First-principles data

With rev-vdW-DF2, we obtain for GaAl2PAs2 (Imm2) (under +6.75% shear between [100] and [001]) (remark: doubtful) a me* of 0.20 mₑ. With PBEsol+DMFT, we obtain for Cu2MnB4 (Immm) a largest local d moment surviving at long times in the paramagnet of 1.585 Bohr magnetons and a maximum equal-time d-shell moment of 2.353 Bohr magnetons. Calculations on SnAg2Rb2Se4 (C222) with r2SCAN meta-GGA yield a volume of 31.7 A^3/atom. With MS0, we obtain for Sn2AgSe3 (Immm) ((001) biaxial strain, ε = -1%) a density of electronic states g(E) within roughly 0.2 eV on either side of the Fermi level of 0.335 states/eV per atom. With r2SCAN meta-GGA, we obtain for ordered In0.5Al0.5P0.5As0.5 (P3m1) a bulk modulus K of 71 GPa. With r2SCAN meta-GGA, we obtain for Hf3ZrAs4O2 (Amm2) a density of electronic states g(E) within roughly 0.2 eV on either side of the Fermi level of 0.123 states/eV per atom. In experiments on TiNaS2 (R-3m) at ambient pressure, the volume is 17.87 Å³/atom (diffraction). With PET-MAD-S 1.6 (machine-learned potential), we obtain for TiNaS2 (P-3m1) (P = 15 GPa) a volume of 15.3 A^3/atom. Calculations on WO3 (Pbcn) with r2SCAN+SOC (remark: doubtful: the result may have an error that comes from the set-up or the analysis) yield a directional harmonic mean hole mass ⟨1/mh*⟩⁻¹ of 1.942 mₑ. With HSE06 hybrid DFT, we obtain for Mn2PbF6 (P-31m) (AFM stacking of FM (0001) layers) a theoretical band gap of 4.65 eV. Calculations on Zn2Be2MgS5 (R3m) ((10-10) in-plane biaxial strain of -3%, no out-of-plane cell relaxation) with DFT (PBEsol) yield a directional harmonic mean hole mass ⟨1/mh*⟩⁻¹ of 0.515 mₑ, an E_strained − E_unstrained of 21.12 meV/atom and a mean in-plane stress σ∥ (positive = tensile) of -6.532 GPa. With r2SCAN meta-GGA, we obtain for ZrIr2Co (P4/mmm) (-3.6% biaxial strain in the (100) plane) a unit-cell parameter c of 3.709 Å, a density of 15.80 g/cm^3, an average nearest-neighbour interatomic distance of 2.640 Å, a shortest Zr–neighbor distance in the first coordination shell of 2.640 Å, a d_max from Zr to its first coordination shell of 2.755 Å and a lattice strain perpendicular to the (100) planes of 3.477 %. In the lab, Kr (solid, Fm-3m) shows a band gap of 11.7 eV. Calculations on Kr (P6_3/mmc) with HSE06+D3 yield a theoretical band gap of 8.64 eV.